Calculated properties

formula & symmetry & method & energy of formation [eV per atom] & expt. \\
\hline
cubic NdO & No. 225 & r2SCAN & -2.94 & formation enthalpy -574.3 kJ/mol, or -2.976 eV/atom (rocksalt, powder, high temperature oxide melt solution calorimetry) \\
Sc3TiRh4AsTe3 & Pm & r²SCAN+rVV10 & -0.95 & - \\
monoclinic ordered Ra2BaHf2.5Ti0.5O9 & No. 12 & r2SCAN & -3.54 & - \\
SiNF7 & R3m & HSE06+D3 & -2.04 & - \\
K2LiAsO4 & P21 & r2SCAN & -1.95 & - \\
tetragonal ZrNbAl6 & No. 123 & r2SCAN & -0.48 & - \\
Co5Ga8 & I41/a & r2SCAN & -0.08 & - \\
triclinic K2GeH2 & No. 2 & r2SCAN & -0.13 & - \\